Simulation summary

According to HSE06, NaS3 (Imm2) has a cell volume per atom of 23.6 A^3/atom. According to SCAN+rVV10, monoclinic Cu$_2$ZnSiS$_2$Te$_2$ (C2, no. 5) has a cell volume per atom of 21.4 A^3/atom. According to r²SCAN, orthorhombic Hf$_2$PtPd (Amm2, no. 38) has a cell volume per atom of 18.6 A^3/atom. At the r²SCAN level, Ti2CuAl3 (R-3m) (+2.25% biaxial strain in the (11-20) plane) shows a cell volume per atom of 15.7 A^3/atom. At the revTPSS level, YAg2Ga2 (I4/mmm) shows a cell volume per atom of 19.1 A^3/atom. At the LDA level, rhombohedral Na$_4$SrAs$_2$ (R$\bar{3}$m, no. 166) shows a cell volume per atom of 23.9 A^3/atom. According to PET-OMat-S (machine-learned potential), orthorhombic VCr$_3$B$_2$ (Fmm2, no. 42) (+0.8% [001] uniaxial strain) has a cell volume per atom of 9.7 A^3/atom. At the r²SCAN+D3(BJ)-ATM level, orthorhombic MgZn$_2$S$_3$ (Imm2, no. 44) shows a cell volume per atom of 20.3 A^3/atom. According to PBEsol, tetragonal CsRbMg$_2$Sb$_2$ (P4mm, no. 99) has a cell volume per atom of 34.4 A^3/atom. At the PET-OMAD-S (machine-learned potential) level, rhombohedral AlSnS$_2$ (R$\bar{3}$m, no. 166) shows a cell volume per atom of 20.8 A^3/atom. At the PBEsol level, MgAg2SnS4 (P-42m) (-1% biaxial strain in the (001) plane) shows a cell volume per atom of 23.1 A^3/atom. According to PET-MAD-S 1.6 (machine-learned potential), rhombohedral Mg$_3$BeS$_2$Se$_2$ (R3m, no. 160) has a cell volume per atom of 22.3 A^3/atom. At the r²SCAN+SOC level, cubic ZnPd$_2$Cu (Fm$\bar{3}$m, no. 225) (-0.8% equibiaxial strain in (110)) shows a cell volume per atom of 13.4 A^3/atom. According to r²SCAN+rVV10, tetragonal AgZnVO$_4$ (I$\bar{4}$, no. 82) (+0.8% equibiaxial strain in (100)) has a cell volume per atom of 15.0 A^3/atom. At the r²SCAN level, tetragonal GaAl$_2$BN$_4$ (I$\bar{4}$, no. 82) (at 8 GPa) shows a cell volume per atom of 9.1 A^3/atom. According to PBEsol, rhombohedral Sn$_3$Ge$_7$ (R3m, no. 160) has a cell volume per atom of 26.4 A^3/atom. At the r²SCAN level, monoclinic tungsten carbide (P2$_1$/m, no. 11) shows a cell volume per atom of 11.4 A^3/atom. Experimentally, WC (P-6m2) has a volume of 10.38 Å³/atom (diffraction). At the r²SCAN level, tetragonal AlNiCu$_4$ (P4/mmm, no. 123) shows a cell volume per atom of 11.7 A^3/atom. At the PBEsol level, orthorhombic MgGaAlO$_4$ (Imma, no. 74) shows a cell volume per atom of 10.0 A^3/atom. At the r²SCAN level, orthorhombic Mn$_4$CN (Fdd2, no. 43) shows a cell volume per atom of 10.3 A^3/atom. At the r²SCAN level, monoclinic LaYTa$_2$O$_8$ (P2, no. 3) (-2.4% equibiaxial strain in (001)) shows a cell volume per atom of 12.7 A^3/atom. At the PBEsol level, rhombohedral YSc$_2$AlO$_6$ (R3, no. 146) shows a cell volume per atom of 12.3 A^3/atom. According to rSCAN, tetragonal TiRh$_2$Al$_3$ (P4/mmm, no. 123) has a cell volume per atom of 14.2 A^3/atom. According to LDA, CoCuCrS4 (P222) (remark: doubtful) has a cell volume per atom of 18.0 A^3/atom. According to HSE06, AsBr4ISn4 (Cm, No. 8) has a cell volume per atom of 35.9 A^3/atom. According to HSEsol+SOC, orthorhombic Ba$_2$Mn$_2$FeCoP$_4$ (C222, no. 21) has a cell volume per atom of 17.2 A^3/atom. At the PBEsol level, NaYOsH6 (F-43m) shows a cell volume per atom of 9.4 A^3/atom. At the HSE06 level, orthorhombic La$_3$Zn$_2$Sn$_2$ (Immm, no. 71) shows a cell volume per atom of 28.8 A^3/atom. At the SevenNet-l3i5 (machine-learned potential) level, monoclinic Cd$_3$HgS$_3$Se (Pm, no. 6) shows a cell volume per atom of 27.4 A^3/atom. At the PET-MAD-S 1.6 (machine-learned potential) level, Rb2InBiI6 (R-3) (biaxially strained by -1.2% in the (11-20) plane) shows a cell volume per atom of 46.8 A^3/atom. At the LDA level, trigonal SnCd$_2$SSe$_2$ (P3m1, no. 156) shows a cell volume per atom of 22.2 A^3/atom. According to LDA, Pt3Ag2 (C2/m) has a cell volume per atom of 15.2 A^3/atom.